* tetragonal Sc6HgAlC2 in P4/mmm, -2.25% equibiaxial strain in (001), other strain components zero: PBEsol average nearest-neighbor distance 2.374 angstrom, smallest first-neighbour distance of mercury 3.083 angstrom, distance from mercury to the furthest atom in its first coordination sphere 3.148 angstrom
* tetragonal PtCu3As2 in P-4m2: MACE-MPA-0 (machine-learned potential) atomic volume 15.2 Å3/atom
* monoclinic Li2CuTeS3I in Cm, +2% (010) biaxial strain: PBEsol0 theoretical smallest direct gap 2.818 eV
* HfPdSi2 in Pmc21: PET-OMat-S (machine-learned potential) min. optical phonon freq. at Γ (imag. as negative) 71.06 1/cm
* trigonal AgCuAl2 in P-3m1: PBEsol calculated density 5.638 g cm⁻³, average nearest-neighbor distance 2.514 angstrom, unit cell dimension a 3.803 angstrom, length of lattice vector c 5.299 angstrom, average nearest-neighbor distance at the 8-coordinate Ag site 2.666 angstrom
* orthorhombic Ge2ZrTiO6 in Pmm2: rVV10 theoretical smallest direct gap 2.127 eV
* monoclinic MgFe10ZnO16 in Cm: PBE+U unit cell dimension a 10.47 angstrom, unit cell dimension b 6.071 angstrom, length of lattice vector c 10.47 angstrom, cell angle beta (conventional cell) 109.1 degrees
* hexagonal LuZn3PAs2 in P-6m2: PBE0@PBE theoretical band-gap energy 2.24 eV
* tetragonal SrHfO3 in I4/mcm: HSEsol theoretical smallest direct gap 5.721 eV; vs measured: SrHfO3 (Pnma): band gap = 6.1 eV (film, spectroscopic ellipsometry)
* orthorhombic ZnMn5Ir2 in Amm2: LAK D(E) averaged from about 0.2 eV below to about 0.2 eV above EF 0.721 states/eV per atom, spin polarization near the Fermi level 1.69 %, largest local magnetic moment (spin contribution) 3.688 μ_B
* tetragonal Fe2Co6NiSi3 in I4/mmm, -2% [100] uniaxial strain: PBEsol length of lattice vector c 16.84 angstrom, calculated density 8.020 g cm⁻³, average nearest-neighbor distance 2.364 angstrom, smallest first-neighbour distance of cobalt 2.341 angstrom, distance from cobalt to the furthest atom in its first coordination sphere 2.786 angstrom, average strain perpendicular to the loading direction 0.812 %
* MgSiO3 ilmenite, -1% [0001] uniaxial strain: rigid-ion Morse (force field) E_strained − E_unstrained 0.956 meV/atom, uniaxial stress (tension positive) -3.315 GPa
* TaMoS4, sheet: PBEsol WF 5.96 eV
* orthorhombic PtNiCu2Al4 in Pmmm, +2% equibiaxial strain in (001), other strain components zero: PBEsol average nearest-neighbor distance 2.578 angstrom, smallest first-neighbour distance of aluminum 2.556 angstrom, distance from aluminum to the furthest atom in its first coordination sphere 3.073 angstrom
* trigonal BaAuInAs2 in P3m1, +3% [0001] uniaxial strain: MACE-MPA-0 (machine-learned potential) min. optical phonon freq. at Γ (imag. as negative) 42.72 1/cm
* tetragonal ScAlN2 in P4/mmm: GW (G0W0 from PBEsol) theoretical band-gap energy 1.77 eV
* WMoS4 in P-6m2: PET-OMAD-S+D3(BJ) (machine-learned potential) atomic volume 16.4 Å3/atom
* trigonal TaMoS3Se in P3m1: r2SCAN+rVV10 D(E) averaged from about 0.2 eV below to about 0.2 eV above EF 0.406 states/eV per atom
* tetragonal Zr3GeO8 in I-42m, -0.5% [100] uniaxial strain: SevenNet-l3i5+D3(BJ) (machine-learned potential) atomic volume 11.2 Å3/atom; vs measured: unstrained Zr3GeO8 (I-42m): volume = 10.91 Å³/atom (diffraction)
* tetragonal Na2CaOF2 in P4/mmm, +0.5% [001] uniaxial strain: PBE theoretical band-gap energy 2.20 eV
* HgV2P4O14 in P-1, -3% biaxial strain in the (010) plane: AM05 theoretical band-gap energy 0.00 eV
* cubic NiIn2 in Fm-3m: AM05 (remark: without LO-TO splitting) highest phonon wavenumber at q = 0 (without LO–TO splitting) 177 1/cm
* tetragonal Ba2AlSbO6 in P4/mmm: r2SCAN+D3(BJ)-ATM min. optical phonon freq. at Γ (imag. as negative) 116.5 1/cm
* MnNi2Si in Fm-3m: SevenNet-l3i5 (machine-learned potential) min. optical phonon freq. at Γ (imag. as negative) 136.7 1/cm
* TiW3 in P2/m, +1.5% uniaxial strain along [001]: PBE D(E) averaged from about 0.2 eV below to about 0.2 eV above EF 0.874 states/eV per atom, E_strained − E_unstrained 2.680 meV/atom, uniaxial stress (tension positive) 3.415 GPa
* rhombohedral PbGeCl2I2 in R-3m: rev-vdW-DF2 unit cell dimension a 4.238 angstrom, length of lattice vector c 38.53 angstrom, calculated density 5.026 g cm⁻³, average nearest-neighbor distance 2.986 angstrom
* orthorhombic MoSO6 in Pmn21, at 0.5 GPa: rev-vdW-DF2 unit cell dimension a 3.078 angstrom, unit cell dimension b 16.81 angstrom, length of lattice vector c 4.146 angstrom, calculated density 3.469 g cm⁻³, average nearest-neighbor distance 1.638 angstrom, smallest first-neighbour distance of molybdenum 1.695 angstrom
* Hf2CoIr3Si4 in C222: LDA D(E) averaged from about 0.2 eV below to about 0.2 eV above EF 0.429 states/eV per atom
* cubic MgZnSc4O8 in F-43m: rigid-ion Morse (force field) bulk modulus B 163 GPa
* Pt2HgTe3 in P-3m1, -3% biaxial strain in the (0001) plane, other dimensions held: LDA D(E) averaged from about 0.4 eV below to about 0.4 eV above EF 0.225 states/eV per atom
* Gd2CuO4 in I4/mmm, +1.5% biaxial strain in the (001) plane: PBE magnetic moment 1.99 μB per atom
* orthorhombic SnSi3O8 in Immm: PBE electron effective mass 0.33 m0